Computed values

| Compound | Space group | System | Method | Remark | Result | experimental value |
|---|---|---|---|---|---|---|
| FeLaO₃ | R3̄c | initial space group R3c | DFT-PBEsol | - | formation energy -2.50 eV per atom | FeLaO3 (Pnma): formation enthalpy = -1351 kJ/mol (compiled experimental thermochemistry) |
| NiCoTi₂Si₂ | P2₁/m | - | PET-OMat-S (machine-learned potential) | - | lowest optical phonon at the zone centre (negative if imaginary) 129.7 cm⁻¹ | - |
| ZrHfGe₄Si₂O₁₆ | C2/m | -2.25% equibiaxial strain in (001), other strain components zero | DFT-PBE | doubtful: it includes the strain energy of another functional's geometry | energy relative to the unstrained cell 41.73 meV/atom | - |
| TaBi₂SbO₈ | Pmmm | - | DFT-r2SCAN | - | volume 14.2 Å³ per atom | - |
| zinc-blende GaAs | F-43m | - | DFT-r2SCAN | - | lattice constant a 5.667 Å; density 5.280 g/cm³; mean distance to the nearest neighbour 2.454 Å; shortest distance from Ga to its first shell of neighbours 2.454 Å; longest distance from Ga to its first shell of neighbours 2.454 Å | a = 5.654 Å (zincblende), density = 5.31 g/cm³ (zincblende, 300 K) |
| VCoSe₄ | Cmmm | - | SevenNet-0 (machine-learned potential) | - | lowest optical phonon at the zone centre (negative if imaginary) -98.80 cm⁻¹ | - |
| Ta3NbS8 | - | sheet, +1% biaxial strain in its plane | PET-MAD-S 1.6 (machine-learned potential) | - | lowest optical phonon at the zone centre (negative if imaginary) 80.43 cm⁻¹ | - |
| MoCdLa₂O₆ | R3̄ | - | DFT-PBEsol | - | formation energy -2.50 eV per atom | - |